PET-OMAD-S (machine-learned potential) run on Ir2B3 (space group No. 12), -1.5% strain applied along the [001] axis finished: average volume per atom = 9.8 Å^3/atom
Stillinger-Weber (force field) run on Zn4SSe2Te (space group No. 38) finished: average volume per atom = 23.6 Å^3/atom
PET-OMAD-S (machine-learned potential) run on InBAs2 (space group No. 160) finished: average volume per atom = 20.3 Å^3/atom
AM05 run on In2SbAs (space group No. 115), pressure: 4 GPa finished: average volume per atom = 29.9 Å^3/atom
EAM (force field) run on TiMoCu2 (space group No. 99) (remark: doubtful: it relaxed to a cell whose proportions differ from the given one's by over 8%) finished: average volume per atom = 14.6 Å^3/atom
PW91 run on CsCl-type CoAl, pressure: 6 GPa finished: average volume per atom = 11.3 Å^3/atom
DFT (PBEsol) run on AgInSn2 (space group No. 187) finished: average volume per atom = 25.4 Å^3/atom
DFT (LDA) run on SnSi3 (space group No. 42), +2% strain applied along the [001] axis finished: average volume per atom = 24.0 Å^3/atom
rVV10 run on NiAs-type SnCu finished: average volume per atom = 19.9 Å^3/atom; vs expt.: volume 19.33 Å³/atom (diffraction)
DFT (PBE) run on GaAl2BAs4 (space group Cm), at 1 GPa finished: average volume per atom = 21.3 Å^3/atom
DFT (PBEsol) run on TiMoN2O2 (space group No. 12) finished: average volume per atom = 12.4 Å^3/atom
PET-OMAD-S (machine-learned potential) run on AgCuN (space group No. 194), initial structure: P63/mmc finished: average volume per atom = 12.4 Å^3/atom